Simulation summary

[DFT-PBEsol] K₂Br₃ [R3̄c, #167]: calculated density = 3.050 g/cc, average nearest-neighbor distance ⟨dNN⟩ = 3.191 Å, a = 8.697 Å, average of the 6 shortest interatomic distances from the K site = 3.202 Å
[SevenNet-0 (machine-learned potential)] Cu₂SnS₃ [Cc, #9], +2.4% equibiaxial strain in (001): cell volume per atom = 20.9 Å³ per atom; vs expt.: unstrained Cu2SnS3 (Cc): volume = 20.11 Å³/atom (diffraction)
[DFT-PBE] KCuO [P4/mmm]: K0 = 43 GPa
[PBE+D3] ordered CdS₀.₅Se₀.₅ [R3m, #160] (remark: without LO-TO splitting): top zone-centre optical mode = 259 cm^-1
[DFT (r2SCAN)] ZrSn₄S₈Se₂ [P3m1, #156] (remark: doubtful: it includes the strain energy of another functional's geometry): ΔHf = -0.73 eV/atom
[HSE06@PBE] SiO₂ [P2₁2₁2₁, #19]: computed energy gap = 7.41 eV; vs expt.: SiO2 (phase not stated): band gap = 9.0 eV (300 K)
[PET-MAD-S 1.6 (machine-learned potential)] LiBiH6 [R-3]: wavenumber of the lowest-lying optical phonon at the Brillouin zone centre (negative if imaginary) = 259.9 cm^-1
[DFT-PBE] HfTaC₂ [P4/mmm, #123]: wavenumber of the lowest-lying optical phonon at the Brillouin zone centre (negative if imaginary) = 159.4 cm^-1
[DFT (LDA)] InB₄As₅ [R3m, #160]: ΔHf = 0.07 eV/atom
[DFT-PBEsol] CoNiAl₂ [P4/mmm, #123], under 6 GPa pressure: electronic DOS in a window of about ±0.2 eV centered on the Fermi energy = 0.532 states/eV per atom, mean magnitude of the group velocity on the Fermi surface = 3.940 10⁵ m/s
[DFT-PBEsol] Mg₃CdZn₂O₆ [Cm, #8], uniaxially strained by -1.5% along [010]: strain energy = 1.006 meV per atom, σ_uniaxial (tensile > 0) = -1.647 GPa
[DFT (r2SCAN)] ZrTaNb₂N₄ [P6̄m2, #187], uniaxially strained by +1.5% along [0001]: computed energy gap = 0.00 eV